Simulation summary

HSE run on orthorhombic W2NiB2 [Immm], substitutional C on the B site (CB), 1 in 14 finished: density of states within about 0.4 eV of the Fermi level = 0.229 states/eV per atom
r²SCAN run on tetragonal Ta2NbSb [P4_2/mmc], neutral Ta antisite on the Sb site (TaSb), 32-atom cell finished: density of states within about 0.4 eV of the Fermi level = 0.634 states/eV per atom
HSE run on tetragonal AlP [P4_2/mnm], substitutional S on the P site (SP), 1 in 32 (remark: doubtful) finished: substitution energy = 0.6 eV
r²SCAN run on orthorhombic NiSi [Pmmn] finished: lattice constant c = 4.671 Å [experiment: c = 4.701 Å (synchrotron powder XRD, on the paper's own axes)]
r²SCAN run on BaPt4B4 [I4/m], (001) surface, 7.0 Å film (remark: doubtful: the cells may differ in a second way, such as a distortion that only some of them made, so their differences needn't come from the stated change) finished: density of states within about 0.2 eV of the Fermi level = 0.168 states/eV per atom
r²SCAN+D3(BJ)-ATM run on Rh2ZnGe [P4/mmm] finished: volume = 13 Å³ per atom
HSEsol run on monoclinic Ru2AgNi3 [Pm] finished: net moment = 1.1 μB per atom
r²SCAN+SOC run on tetragonal Sr2Zn3InAl4 [P-4m2], neutral vacancy on the Al sublattice (VAl) (site 2 of 3), 30-atom cell, from the pure elements (remark: doubtful: it includes the strain energy of another functional's geometry) finished: defect formation energy = 1.6 eV
SevenNet-0 (machine-learned potential) run on 4Hb-TaSe2 [P6_3/mmc], substitutional C on the Se site (CSe) (site 2 of 2), 1 in 24 (remark: doubtful: it includes the strain energy of another functional's geometry) finished: substitution energy = 1.7 eV
optPBE-vdW run on Nb4Cu3 [Cmmm], Hf substituting for Nb (15-fold site), 1 in 16 finished: density of states within about 0.4 eV of the Fermi level = 0.914 states/eV per atom
r²SCAN+D3(BJ) run on orthorhombic AgHS [Aem2], 2D sheet, 2 layers finished: cleavage energy = 0.3 J/m²
HSE run on tetragonal YbNi2Si2 [I4/mmm], neutral vacancy on the Si sublattice (VSi), 25-atom cell, from the pure elements (remark: doubtful: it includes the strain energy of another functional's geometry) finished: defect formation energy = 2.5 eV